ordered In0.6Ga0.4P0.4As0.6 (space group #44), (010) in-plane biaxial strain of -1.2% by r2SCAN → volume per atom 24.6 Å³ per atom
tetragonal SrZrO3 (space group I4/mcm) by HSE06 → volume per atom 13.9 Å³ per atom; vs measured: SrZrO3 (Pnma): volume 13.79 Å³/atom (diffraction)
AuCaIn (space group #62), at a pressure of 3 GPa by PET-OMAD-S (machine-learned potential) → volume per atom 22.2 Å³ per atom; vs measured: AuCaIn (Pnma) at ambient pressure: volume 23.72 Å³/atom (diffraction)
ordered Sr0.5Ca0.5SnO3 (space group #123) by r2SCAN → volume per atom 13.2 Å³ per atom
NaLiAgF6 (space group P-31c) by r2SCAN → volume per atom 12.6 Å³ per atom
NiGeO3 (space group R-3), R-3 order with 62% unlike pairs by HSE06 (remark: not the ground state) → volume per atom 9.8 Å³ per atom
NbPtSnTe6 (space group #146), (0001) in-plane biaxial strain of -2% by rVV10 → volume per atom 30.1 Å³ per atom
Ta3Co2Cu (space group P4/mmm) by HSE06 → volume per atom 14.2 Å³ per atom
Ti2WRu3Si3 (space group Amm2) by PET-OMat-S (machine-learned potential) → volume per atom 14.3 Å³ per atom
AuGeSm (space group #36) by SevenNet-0 (machine-learned potential) → volume per atom 22.3 Å³ per atom
In3O2Y6 (space group #139) by PBEsol → volume per atom 23.8 Å³ per atom
PbSn3 (space group #122) by HSE06 → volume per atom 28.6 Å³ per atom